First-principles data

## β-pyrochlore CsOs₂O₆, +1.5% (001) biaxial strain
r2SCAN meta-GGA results
atomic volume: 15 Å³ per atom

## HfSiGe2 (R3m)
DFT (PBEsol) results
atomic volume: 24 Å³ per atom

## TiReS₂Te₂ (P6̄m2)
optB88-vdW results
atomic volume: 23 Å³ per atom

## NiPt (R3̄m), AFM stacking of FM (112̄0) layers
DFT (PBE) results
atomic volume: 14 Å³ per atom

## PbMgSSe (Pmm2)
PET-OMAD-S (machine-learned potential) results
atomic volume: 25 Å³ per atom

## ordered ZnS₀.₆Se₀.₄ (R3m), uniaxial [11̄00] strain of -1.2%
PET-OMat-S (machine-learned potential) results
atomic volume: 21 Å³ per atom

## Ti2MoAlC2 (P63mc), -1% biaxial strain in the (11-20) plane
PET-OMat-S (machine-learned potential) results
atomic volume: 12 Å³ per atom

## vanadium oxymonochloride (VOCl) (Pmmn), -2.4% (001) biaxial strain
vdW-DF2 results
atomic volume: 17 Å³ per atom
measured: unstrained VOCl (Pmmn): volume 16.44 Å³/atom (diffraction)

## Al₄Hf₃C₆ (R3̄m), +0.75% (0001) biaxial strain
DFT (PBEsol) results
atomic volume: 12 Å³ per atom

## cubic strontium tin oxide (Pm3̄m), at 5 gigapascals
DFT (PBEsol) results
atomic volume: 13 Å³ per atom
measured: SrSnO3 (Pnma) at ambient pressure: volume 13.13 Å³/atom (diffraction)

## TiNb₄CN₄ (C2/m)
DFT-LDA results
atomic volume: 10 Å³ per atom

## Li2TaNbO6 (R3), +2% biaxial strain in the (0001) plane
DFT (PBE) results
atomic volume: 12 Å³ per atom